DFT results

We ran r2SCAN meta-GGA on orthorhombic BaGe₆N₈ [Imm2] and found that its magnetic moment is 0.00 μB per atom.
We ran r2SCAN meta-GGA on MnNiAl2 [P4/mmm] and found that its bulk modulus is 112 GPa.
When FeBe [P4/mmm] is calculated with r2SCAN meta-GGA, the formation energy is -0.10 eV per atom.
When monoclinic As₂TeSe₂ [P2₁/c] is calculated with r2SCAN+rVV10, the formation energy is -0.10 eV per atom.
We ran r2SCAN+U on orthorhombic Cu₂NiTeO₆ [I2₁2₁2₁] and found that its formation energy is -1.05 eV per atom.
We ran r2SCAN+U on orthorhombic Cs₄Ni₃F₁₀ [Cmce] and found that its magnetic moment is 0.00 μB per atom.
When rhombohedral V₈Ga (101̄0) [R3̄] is calculated with r2SCAN meta-GGA, the surface energy is 2.33 J/m².
When monoclinic Cu₂Ga₂Te₃Se [C2] is calculated with r2SCAN+rVV10, the volume is 25.5 Å³ per atom.
When trigonal K₂LiRuH₆ (101̄0) [P3̄m1] is calculated with r2SCAN meta-GGA, the surface energy is 0.22 J/m².
When orthorhombic CrZrN₂ [Pnma] is calculated with r2SCAN meta-GGA, the volume is 10.4 Å³ per atom.
When cubic cadmium sulphate [F4̄3m] is calculated with r2SCAN meta-GGA, the volume is 23.9 Å³ per atom. As measured, CdSO4 (Pmn21) has a volume of 12.12 Å³/atom (diffraction).
When triclinic Sb₈Se₃S₉ [P1̄] is calculated with a photovoltaic cell's simulation (drift-diffusion, with HSE06's gap and AMSET on r2SCAN's bands), the cell efficiency under the laser at 405 nm is 32.7 %, the fill factor under the laser at 405 nm is 85 %, the short-circuit current per watt under the laser at 405 nm is 327 mA/W and the open-circuit voltage under the laser at 405 nm is 1.18 V.
We ran r2SCAN meta-GGA on tetragonal LaScGe [I4/mmm] (nonmagnetic calculation) and found that its bulk modulus is 63 GPa.
We ran r2SCAN+U on Cu3Mo2O8(OH)2 [P-1] and found that its shear modulus is 27 GPa and its Young's modulus is 66 GPa.
We ran HSE06 hybrid DFT on orthorhombic Sr₃Zr₂O₇ [Ccce] and found that its calculated least direct gap is 5.48 eV.
We ran r2SCAN meta-GGA on orthorhombic LuRuGe (201) [Pnma] and found that its work function is 3.73 eV.
When monoclinic CaSbO₂Cl [P2₁/m] is calculated with r2SCAN+rVV10, the volume is 18.7 Å³ per atom.
We ran r2SCAN meta-GGA on orthorhombic Sc₂CuSi₃ [Fmmm] and found that its formation energy is -0.65 eV per atom.
We ran r2SCAN+U on monoclinic Mn₂P₄O₁₃ [P2₁/c] and found that its density is 3.13 g/cm³ and its energy above competing phases is 10 meV/atom.
When trigonal Sc₃Ir₂ [P3̄m1] is calculated with r2SCAN meta-GGA, the calculated band gap is 0.00 eV.
When tetragonal Mn₃Co₄Ge [I4/mmm] is calculated with r2SCAN+DMFT at 600 K with a fixed double counting, the magnetic ions' share of the states at the poorer edge of the gap by DMFT, taken as 0 if there is no gap or a wide band sets it is 0.00 %.
We ran the RPA on the spins' coupling (on r2SCAN+U's orbitals) on monoclinic NH₄FePO₄·H₂O [Pc] and found that its lead of parallel spins by the RPA is -9 meV per magnetic atom and its coupling across one anion by the RPA is -4.7 meV.
When oP10-iron tetraboride is calculated with r2SCAN meta-GGA, the volume is 7.1 Å³ per atom. Experiment gives it a volume of 7.28 Å³/atom (diffraction).
When CuInSeS [I212121] is calculated with HSE06 hybrid DFT, the magnetic moment is 0.00 μB per atom.
We ran HSE06 hybrid DFT on tetragonal Li₄WO₅ [I4] and found that its calculated least direct gap is 4.85 eV. In the lab, Li4WO5 (P-1) shows an optical gap of 4.12 eV (powder, absorption onset in UV-Vis diffuse reflectance).
We ran r2SCAN meta-GGA on hexagonal rubidium disulfide [P6̄2m] and found that its volume is 34.9 Å³ per atom. When Rb2S2 (R-3m) is measured, the volume is 39.38 Å³/atom (diffraction).
When orthorhombic MnCoAs [Pnma] is calculated with r2SCAN meta-GGA, the volume is 13.3 Å³ per atom.
When MgSnO3 [Pm-3m] is calculated with r2SCAN meta-GGA, the bulk modulus is 177 GPa.
We ran optB86b-vdW on tetragonal HfAg [P4/nmm] and found that its density of Hf d states at the Fermi level is 0.66 per eV per Hf atom.
We ran r2SCAN meta-GGA on tetragonal Tl₂HgSnSe₄ [I4̄2m] and found that its shear modulus is 12 GPa and its Young's modulus is 32 GPa.
When NaMgF3 [Pnma] is calculated with r2SCAN meta-GGA, the magnetic moment is 0.00 μB per atom.
When the (011) surface of Y12Co5Bi [Immm] is calculated with r2SCAN meta-GGA, the surface energy is 1.14 J/m².